Computed values

orthorhombic Cs2Rb2Br3I in Cmmm, No. 65 / r2SCAN / Γ-point frequency of the computational cell's topmost phonon branch: 92.89 1/cm / ΔE_mix vs. Cmmm Rb4Br3I and Cmmm Cs4Br3I: 7.357 meV atom⁻¹
rhombohedral InAlSb2 in R3m, No. 160, uniaxial strain ∥ [11-20]: +1.6% / PBEsol / lowest q = 0 optical phonon frequency ν_opt (minus sign if imaginary): 28.26 1/cm
cubic LiScIrAs in F-43m, No. 216 / r2SCAN / density of states within about 0.2 eV of the Fermi energy: 0.048 states/eV per atom
rhombohedral Cd4ZnSSe4 in R3m, No. 160 / r2SCAN / mean atomic volume: 26.9 Å³/atom
trigonal HfTiVN3 in P3m1, No. 156, (0001) biaxial strain, ε_∥ = +1.6%, ε_⊥ = 0 / PET-OMat-S (machine-learned potential) / lowest q = 0 optical phonon frequency ν_opt (minus sign if imaginary): 110.6 1/cm
wurtzite cadmium telluride, uniaxial strain ∥ [0001]: -0.5% / r2SCAN (remark: without LO-TO splitting) / maximum zone-center phonon frequency (no LO-TO splitting): 144 1/cm [experiment: unstrained CdTe (F-43m): highest zone-centre phonon = 141 cm⁻¹ (Raman scattering)]
rhombohedral In2Ga5P6Sb in R3m, No. 160 / r2SCAN / reciprocal of the direction-averaged inverse hole effective mass: 0.195 m0
tetragonal Ti3MoCuNi in I4/mmm, No. 139 / r2SCAN / enthalpy of formation: -0.19 eV atom⁻¹
cubic HfMnIrRh in F-43m, No. 216 / mBEEF / density of states within about 0.2 eV of the Fermi energy: 0.311 states/eV per atom / mean Fermi speed: 3.971 10⁵ m/s / near-E_F spin polarization: 2.55 % / max. atomic spin moment m_s: 4.140 μB
1T-HfS2 in P-3m1 / r²SCAN+D3(BJ)-ATM / mean atomic volume: 22.6 Å³/atom
rhombohedral Ge3Si7 in R3m, No. 160 / r2SCAN (remark: without LO-TO splitting) / maximum zone-center phonon frequency (no LO-TO splitting): 500 1/cm [experiment: Ge3Si7 (alloy, Fd-3m): highest zone-centre phonon = 499 cm⁻¹ (film, Raman)]
trigonal Hg2SeTe in P3m1, No. 156 / HSE06 / theoretical bandgap energy: 0.00 eV
rhombohedral Ba2NiLi in R3m, No. 160 / PBEsol / density of states within about 0.2 eV of the Fermi energy: 1.027 states/eV per atom / mean Fermi speed: 2.413 10⁵ m/s
Mg3ZnGe8 in R-3m / PBEsol / theoretical bandgap energy: 0.00 eV
cubic PtAl7 in Fm-3m, No. 225 / r²SCAN+SOC (remark: doubtful) / density of states within about 0.2 eV of the Fermi energy: 0.410 states/eV per atom
CsRb2Ir3O6 in Cm / PBEsol / mean atomic volume: 14.2 Å³/atom